Calculations on ordered HgS0.5Se0.5 [Amm2] with DFT (PBE) yield a theoretical band gap E_g of 0.00 eV.

Calculations on TiVCN [P4/mmm] (uniaxial [001] strain of +2%) with GFN1-xTB (tight binding) yield an elastic strain energy of 3.917 meV/atom and a σ (uniaxial, tension positive) of 6.392 GPa.

With DFT (PBE), we obtain for Co3NiSi8 [I4/mmm] (ε_biax = +2% in the (001) plane, all other strains zero) a theoretical band gap E_g of 0.00 eV.

Calculations on zinc-blende GaAs [F-43m] with Tersoff (force field) yield an average volume per atom of 22.6 Å3/atom. In experiments on GaAs (F-43m), the volume is 22.59 Å³/atom (diffraction).

Calculations on TiNb2Si6 [C222] with PET-OMAD-S (machine-learned potential) yield a bulk modulus of 153 GPa.

Calculations on KLuS2 [R-3m] (pressure: 2 GPa) with MACE-MPA-0 (machine-learned potential) yield an average volume per atom of 24.1 Å3/atom. Measurements on KLuS2 (R-3m) at ambient pressure find a volume of 24.61 Å³/atom (301 K, diffraction).

Calculations on zircon-type LuVO4 (uniaxial [001] strain of +3%) with r2SCAN meta-GGA yield a hole conductivity effective mass (directional harmonic mean) of 4.987 m_e, an elastic strain energy of 8.808 meV/atom and a σ (uniaxial, tension positive) of 7.122 GPa.

Calculations on CdCl2-type NiCl2 [R-3m] ((0001) biaxial strain, ε = +1%) with r2SCAN+rVV10 yield a theoretical band gap E_g of 2.17 eV. When unstrained NiCl2 (R-3m) is measured, the band gap is 4.7 eV.

Calculations on GaSb [I-4m2] with DFT (PBEsol) yield a lowest optical phonon frequency at Γ (imaginary shown as negative) of 53.24 cm⁻¹.

Calculations on Al2SeS [P-6m2] with PBE+D3(BJ) (remark: without LO-TO splitting) yield a highest phonon wavenumber at q = 0 (without LO–TO splitting) of 484 cm⁻¹.

Calculations on B2 NiAl [Pm-3m] (-0.8% uniaxial strain along [001]) with EAM (force field) yield an average volume per atom of 11.3 Å3/atom. Measurements on unstrained NiAl (Pm-3m) find a volume of 11.96 Å³/atom (diffraction).

With r2SCAN+SOC, we obtain for Ba3P [P63/mcm] (pressure: 2 GPa) a density of states within about 0.2 eV of the Fermi energy of 1.170 states/eV per atom.